Calculated properties

| Crystal | Symmetry | Case | Method | Remark | Result | measured |
|---|---|---|---|---|---|---|
| FrRuCl2F4 | P-1, triclinic | - | r²SCAN | not the ground state | G_Hill 5.65 GPa; VRH-averaged elastic modulus E 14.66 GPa; highest Gamma-point phonon wavenumber of the calculated cell 620.4 1/cm; largest atomic spin magnetic moment 1.775 Bohr magnetons; Poisson's ratio (Hill) 0.298; polycrystalline longitudinal elastic wave velocity vl 2.127 km s⁻¹ | - |
| ZnAl2O4 spinel | Fd-3m | -1.5% uniaxial strain along [111] | GGA-PBEsol | - | static εr 8.9 | unstrained ZnAl2O4 (Fd-3m): static permittivity 8.5 (ceramic, at 12.3 GHz) |
| NaAgZnSnS4 | I-4, tetragonal | - | r²SCAN | - | atomic volume 23.7 Å^3/atom | - |
| PbSiGe2 | C2/m, monoclinic | - | r²SCAN | - | minimum first-shell distance around Si 2.393 angstrom; longest center-to-vertex distance in the Si coordination polyhedron 2.690 angstrom | - |
| RbKN2F | C2/m, monoclinic | - | AM05 | - | DOS near EF (about ±0.4 eV) 0.409 states/eV per atom | - |
| NbCo5 | P-62m | - | PET-OMat-S (machine-learned potential) | - | compression modulus 177 GPa | - |
| ordered SnS0.25Se0.5Te0.25 | P2/m, monoclinic | - | HSE | without LO-TO splitting | top zone-centre optical mode 158 1/cm | - |
| ordered Ta0.5Nb0.5Pt | C2/m, monoclinic | - | GGA-PBEsol | - | compression modulus 262 GPa | - |
| wurtzite InSb | P63mc | -0.75% uniaxial strain along [0001] | PET-OMat-S (machine-learned potential) | - | atomic volume 36.4 Å^3/atom | unstrained InSb (F-43m): volume 33.98 Å³/atom (diffraction) |
| Al4NP3 | Amm2, orthorhombic | - | GGA-PBEsol | - | atomic volume 17.5 Å^3/atom | - |
| Au2Ni4In2BC | I4/mmm, tetragonal | - | HISS | - | theoretical energy band gap 0.00 eV | - |
| MnReRh4Al6 | I4/mmm, tetragonal | - | rMS-RPBEl | - | theoretical energy band gap 0.00 eV | - |
| ordered Ba0.5Ca0.5TiO3 | R3, rhombohedral | - | GGA-PBEsol | - | static εr 17.9 | - |
| MgCd5Se6 | R3, rhombohedral | - | GGA-PBEsol | - | minimum optical phonon frequency ω_min at the Γ point (imaginary modes negative) 34.19 1/cm | - |
| Mg3La | Pm-3m, cubic | - | WC | - | theoretical energy band gap 0.00 eV | Mg3La (Fm-3m): band gap 0 eV (a metal, no gap) |
| ZnAl4P4S | R3m, rhombohedral | - | r²SCAN | - | atomic volume 20.4 Å^3/atom | - |
| CsLiZnF6 | P312 | on the lattice of CsLiHgF6 | DFT-LDA | - | minimum optical phonon frequency ω_min at the Γ point (imaginary modes negative) 53.06 1/cm | - |
| Cs2MoF5 | P4/mmm | -1.5% biaxial strain in the (001) plane | HSE | not the ground state; without LO-TO splitting | top zone-centre optical mode 511 1/cm | - |
| NaCaP | F-43m, cubic | - | PET-OMat-S+D3(BJ) (machine-learned potential) | - | formation enthalpy -0.85 eV/atom | - |
| ordered Rb0.5K2.5P | P3m1, trigonal | - | GGA-PBEsol | - | atomic volume 35.0 Å^3/atom | - |
| AgAl | Pmma, orthorhombic | - | r²SCAN | - | lattice constant a 4.769 angstrom; unit-cell parameter b 2.821 angstrom; lattice parameter c 4.855 angstrom; volumetric mass density 6.856 g/cc; mean nearest-neighbour (NN) spacing 2.801 angstrom | - |
| ZrNi5 | Cmmm | on the lattice of TiNi5 | r²SCAN | - | minimum optical phonon frequency ω_min at the Γ point (imaginary modes negative) 163.8 1/cm | - |
| SrY3Si4 | Cm, monoclinic | - | GGA-PBEsol | - | atomic volume 22.2 Å^3/atom | - |
| Ti3WPd2 | Cmmm, orthorhombic | under 1.5 GPa pressure | HSE | - | theoretical energy band gap 0.00 eV | - |
| MgV2O5 | Cmcm | - | PBEsol+U | - | largest atomic spin magnetic moment 0.792 Bohr magnetons | - |
| Y3AsTe2 | P-3m1, trigonal | (0001) in-plane biaxial strain of +0.75% | LDA (VWN) | - | DOS near EF (about ±0.2 eV) 0.484 states/eV per atom | - |
| AuB | P-3m1, trigonal | with the lattice vectors of PtB | LAK | - | theoretical energy band gap 0.00 eV | - |
| LiCuHfBr6 | R3, rhombohedral | - | r²SCAN | - | volumetric mass density 4.764 g/cc; mean nearest-neighbour (NN) spacing 2.485 angstrom; lattice constant a 6.733 angstrom; lattice parameter c 19.40 angstrom; Cu–neighbour distance averaged over the 3 closest atoms 2.371 angstrom; Li–neighbour distance averaged over the 3 closest atoms 2.693 angstrom | - |
| TiVN | P3m1, trigonal | - | r²SCAN | - | lattice constant a 2.911 angstrom; lattice parameter c 4.608 angstrom; volumetric mass density 5.540 g/cc; mean nearest-neighbour (NN) spacing 2.036 angstrom | - |
| Sr2NiSi3 | Pmm2, orthorhombic | - | HSE | - | ΘD (elastic) 404.5 K | - |
| Cu3AuSn2 | P-3m1, trigonal | - | r²SCAN | - | ρλ product along [001] 10.27 10⁻¹⁶ Ω m² | - |
| Pt6Zn2N | Fm-3m, cubic | - | r2SCAN+rVV10 | - | DOS near EF (about ±0.2 eV) 0.547 states/eV per atom | - |